Computed values

With vdW-DF2, we obtain for Ca<sub>2</sub>Sb (I4/mmm) a heat of formation of -0.95 eV per atom.
Calculations on SnSi2O6 (C222) with DFT (r2SCAN) (remark: doubtful: it includes the strain energy of another functional's geometry) yield a heat of formation of -2.50 eV per atom.
Measurements on unstrained SiC (6H, P63mc) find a hole mass of 1 m_e. Calculations on SiC (P-6m2) (-1% uniaxial strain along [1-100]) with DFT (PBEsol) (remark: doubtful) yield a harmonic average of the effective mass of holes over crystal directions of 0.724 m0.
With r2SCAN+rVV10, we obtain for Nb2TiVO8 (C2/m) (+4.5% shear strain between [010] and [001]) an average DOS within approximately ±0.4 eV of the Fermi level of 0.332 states/eV per atom, a spin polarization around the Fermi energy of 59.01 % and a maximum local spin moment of 1.921 μ_B.
Calculations on InAsS2 (P-6m2) (on the lattice of InSbS2) with hybrid DFT (HSE06) yield a computed electronic band gap of 0.00 eV.
With DFT-LDA, we obtain for Fe<sub>2</sub>PtNi (Pmmm) (on the lattice of Ru2PtNi) an average DOS within approximately ±0.2 eV of the Fermi level of 0.738 states/eV per atom, an average v<sub>F</sub> of 3.738 10⁵ m/s, a spin polarization around the Fermi energy of -47.01 % and a maximum local spin moment of 2.726 μ_B.
Calculations on LaScNiO4 (I4mm) with DFT (PBE) yield a magnetic moment of 0.08 Bohr magnetons per atom.
With DFT (PBEsol), we obtain for ScTi<sub>3</sub>C<sub>4</sub> (Cmmm) (-1.5% biaxial strain in the (010) plane) a mean atomic volume of 10.2 Å3/atom.
Calculations on FeNbTe4 (Pm) with MS2 yield an average DOS within approximately ±0.4 eV of the Fermi level of 0.629 states/eV per atom.
Calculations on HfZr<sub>4</sub>TiN<sub>6</sub> (Cm) (-2.4% biaxial strain in the (100) plane) with DFT (PBEsol) yield a computed electronic band gap of 0.00 eV.
As measured, SrF2 (Fm-3m) has a volume of 15.54 Å³/atom (diffraction). Calculations on fluorite-type SrF<sub>2</sub> with DFT (PBE) yield a mean atomic volume of 16.8 Å3/atom.
With DFT (PBE), we obtain for In2PCl (Pmn21) an effective mass of electrons of 0.25 m0.